Computed values

gamma-InSe (R3m) was studied in PET-OMat-S+D3(BJ) (machine-learned potential), where its volume equals 29.3 Å³/atom.
Within r2SCAN, AsSbSTe₂ (R3m) is found to have a calculated smallest direct gap of 0.401 eV.
A two-dimensional (2D) nanosheet of NbMoS₃Se (+1% biaxial strain in its plane) was studied in LDA, where its calculated band gap equals 0.00 eV.
Within PBEsol, ordered NiS₀.₅Se₀.₅ (R3̄m) is found to have a formation energy of -0.27 eV/atom.
anti-CdI2-type Ti2O (P-3m1) (-1.5% biaxial strain in the (0001) plane) was studied in GFN1-xTB (tight binding), where its volume equals 12.3 Å³/atom.
Pd₂B (I4/mcm) (on the lattice of Ni2B) was studied in PBE, where its density of states within about 0.2 eV of the Fermi level equals 0.336 states/eV per atom.
CdGePAs (R3m) was studied in optB88-vdW, where its volume equals 25.9 Å³/atom.
Within r2SCAN, TaSi₃C₂Ge₂ (Pm) is found to have a mean distance from the Ta site to its 3 nearest neighbours of 2.104 Å.
Within HSE06@PBE, BiSbO₄ (P2₁/c) is found to have a calculated smallest direct gap of 2.644 eV.
Within LDA, AuNi₄In₃ (P6̄m2) (remark: doubtful: it includes the strain energy of another functional's geometry) is found to have a formation energy of 0.35 eV/atom.
ordered Ge₀.₅Si₀.₅N (R3m) was studied in PBE+D3(BJ), where its volume equals 13.2 Å³/atom.
A two-dimensional (2D) nanosheet of MoSe₂ was studied in PBEsol, where its lattice constant a equals 3.265 Å, its mean distance to the nearest neighbour equals 2.516 Å and its height between the outermost atoms equals 3.332 Å.
MoNbSe4 (P-6m2) was studied in LDA, where its density of states within about 0.2 eV of the Fermi level equals 0.471 states/eV per atom.
Within LDA, InGa₂As₃ (P3m1) is found to have a formation energy of -0.25 eV/atom.
CuAlSiSe4 (I-4) was studied in LDA, where its calculated band gap equals 1.83 eV.
Within PBE, MgSc2O4 (I4/mmm) is found to have a volume of 11.2 Å³/atom.
Within PBE, Ge5SiN8 (Pm) (-2% uniaxial strain along [001]) is found to have an energy relative to the unstrained cell of 3.357 meV/atom and a uniaxial stress, positive in tension of -4.207 GPa.
Within PBE, Ir₄NiSi₁₀ (I4/m) is found to have a density of states within about 0.4 eV of the Fermi level of 0.303 states/eV per atom.
NbW₅ (Cmmm) was studied in PET-MAD-S 1.6 (machine-learned potential), where its lowest optical phonon at the zone centre (negative if imaginary) equals 57.82 cm⁻¹.
Ga₂AlSbAs₂ (P3m1) (-1% uniaxial strain along [11-20]) was studied in PET-OMat-S+D3(BJ) (machine-learned potential), where its energy relative to the unstrained cell equals 0.741 meV/atom and its uniaxial stress, positive in tension equals -0.931 GPa.
NbV₂In (Ama2) was studied in PBE, where its lattice constant a equals 5.072 Å, its lattice constant b equals 6.863 Å, its lattice constant c equals 7.685 Å, its density equals 7.686 g/cm³, its mean distance to the nearest neighbour equals 2.625 Å and its shortest distance from Nb to its first shell of neighbours equals 2.587 Å.
Within LDA, rutile HfO₂ is found to have a shear modulus (Hill average) of 107.6 GPa, a Young's modulus (Hill average) of 281.3 GPa, an elastic constant C11 of 294.9 GPa, an elastic constant C12 of 220.4 GPa and an elastic constant C13 of 169.9 GPa. Experimentally, HfO2 (P21/c) has a shear modulus of 109.2 GPa (powder, sonic resonance at room temperature). Experimentally, HfO2 (monoclinic, P21/c) has a Young's modulus of 246 GPa (ceramic, 298 K).
GeScSbS₄ (I4̄m2) was studied in PBEsol, where its volume equals 21.3 Å³/atom.
Within Tersoff (force field), Si (C2/m) (+3.6% uniaxial strain along [100], other dimensions held) is found to have an energy relative to the unstrained cell of 11.22 meV/atom and a uniaxial stress, positive in tension of 4.659 GPa.
InBP2 (P-4m2) (+2% biaxial strain in the (001) plane) was studied in PBE, where its strain normal to the (001) plane equals -1.313 %.
Within PBEsol, ZrMoCo₆ (Pmm2) (remark: doubtful: it includes the strain energy of another functional's geometry) is found to have a formation energy of -0.09 eV/atom.
Within MS2, Ge₅Si (P3m1) is found to have a volume of 22.3 Å³/atom.
Li2SrTa2Se7 (I4/mmm) was studied in r2SCAN, where its density of states within about 0.4 eV of the Fermi level equals 0.187 states/eV per atom.
Within PBE, InAl2BAs4 (P3m1) is found to have a density of states within about 0.2 eV of the Fermi level of 0.055 states/eV per atom.
Within MACE-MPA-0 (machine-learned potential), GaAlPSb (P3m1) is found to have a bulk modulus of 69 GPa.
AlBAs₂ (I2₁2₁2₁) was studied in r2SCAN, where its volume equals 18.0 Å³/atom.
beta-Zn₂V₂O₇ (C2/m) (+3% biaxial strain in the (010) plane) was studied in GW (G0W0 from PBE), where its calculated smallest direct gap equals 4.002 eV.